1. AgBaBiTe3 [P2_1/m]: DFT (PBEsol) polycrystalline transverse sound velocity 1.583 km s⁻¹, Debye characteristic temperature from elastic data 163.1 K
2. AuCu4In [F-43m], Ag_In center, on 1 of 4 sublattice sites: PET-OMat-S (machine-learned potential) substitution energy 0.3 eV
3. Cr [Pm-3n], Ni substituting for Cr (14-fold site), 1 in 32: PET-OMat-S (machine-learned potential) substitution energy 0.7 eV
4. GdO6Sc2Y [Pmn2_1]: SCAN+rVV10 net spin moment 0.7 μB per atom
5. BCoLaN(100) surface [P4/nmm], d_slab = 12.9 Å: HSE06 hybrid DFT calculated band-gap energy 0.0 eV
6. IrCo2NiGa4 [R-3m], (10-10) surface, 4.7 Å film: r²SCAN+rVV10 work function 4.6 eV
7. K2Ni3Se4(010) surface [Fddd], d_slab = 5.2 Å: r²SCAN+rVV10 (remark: doubtful: it includes the strain energy of another functional's geometry) surface energy 0.9 J m⁻²
8. AuInSc(11-20) surface [P-6m2], d_slab = 9.3 Å: r²SCAN+SOC (remark: doubtful: it includes the strain energy of another functional's geometry) surface energy 1.2 J m⁻²
9. ordered In0.4Ga0.6P0.8As0.2(100) surface [Imm2], d_slab = 8.0 Å: r2SCAN meta-GGA electron affinity 4.0 eV
10. CSnV2 MAX phase: HSE06 hybrid DFT calculated band-gap energy 0.0 eV
11. AlCuMnPt, (110) thin film, ≈11 Å thick, Al → In substitution at the outermost Al sites: HSE06 hybrid DFT work function 4.4 eV
12. K2Li2Te4Zr [C2], Hf_Zr center, on 1 of 4 sublattice sites: r2SCAN meta-GGA unit-cell parameter a 6.576 Å, cell parameter along the b axis 14.55 Å, length of lattice vector c 6.564 Å, average bond length at the dopant site (4 nearest neighbors) 2.715 Å, lattice volume change on a per-atom basis -0.092 %
13. AlNO8SiY4 [P2_1/c]: HSE06 hybrid DFT unit-cell parameter a 7.594 Å, cell parameter along the b axis 10.38 Å, length of lattice vector c 10.84 Å, β angle of the conventional unit cell 109.6 degrees; vs experimental value: a = 7.449, b = 10.393, c = 11.056 Å (300 K, powder XRD, on the paper's own axes)
14. BeHg3Te4 [I-42m]: HSE06 hybrid DFT calculated minimum direct band gap 0.856 eV
15. Al3Co2Ru [P4/mmm], neutral Vac_Co center, relative to the pure elements, supercell of 24 atoms: MACE-MPA-0 (machine-learned potential) formation energy E_f 1.3 eV
16. CaMg2MnSe4 [Fmmm], neutral Vac_Ca center, relative to the pure elements, supercell of 32 atoms: DFT (PBEsol) formation energy E_f 3.9 eV